Calculated properties

- TlCoPaSe3 in Cmcm: r²SCAN+rVV10 volume per atom 25 Å3/atom
- CaMg₂Pd₄Sn in R3̄m, rhombohedral: r2SCAN volume per atom 18 Å3/atom
- ScMnAl in Amm2, orthorhombic: r2SCAN volume per atom 17 Å3/atom
- ScTe in P6̄m2, hexagonal: r²SCAN+rVV10 volume per atom 25 Å3/atom [experimental value: ScTe (P63/mmc): volume = 24.71 Å³/atom (293 K, diffraction)]
- Ti₅CoSb₂ in I4/mcm, tetragonal: r2SCAN volume per atom 17 Å3/atom
- FeRu3O6 in Cmmm: r²SCAN+U volume per atom 11 Å3/atom
- Ho₃Os₄Ge₁₃ in Pm3̄n, cubic: r2SCAN volume per atom 18 Å3/atom
- Hf₂MnCu in Fm3̄m, cubic: r2SCAN volume per atom 16 Å3/atom
- HfNi9Al2 in P4/mmm: r2SCAN volume per atom 12 Å3/atom
- MgZrSb in P4/nmm, tetragonal: r2SCAN volume per atom 23 Å3/atom
- PdCuZn₃ in Pnma, orthorhombic: r2SCAN volume per atom 13 Å3/atom
- ScPd4Ga2Al in R-3m: r2SCAN volume per atom 15 Å3/atom
- Rb3LiNp2Se6 in C2/m: r²SCAN+rVV10 volume per atom 30 Å3/atom
- Sr₃Cu₄Si₄ in Immm, orthorhombic: r2SCAN volume per atom 20 Å3/atom
- Pa₂MoO₆ in I4/mmm, tetragonal: r2SCAN volume per atom 12 Å3/atom
- YFe(AsO₄)₂ in I4̄m2, tetragonal: r²SCAN+U volume per atom 12 Å3/atom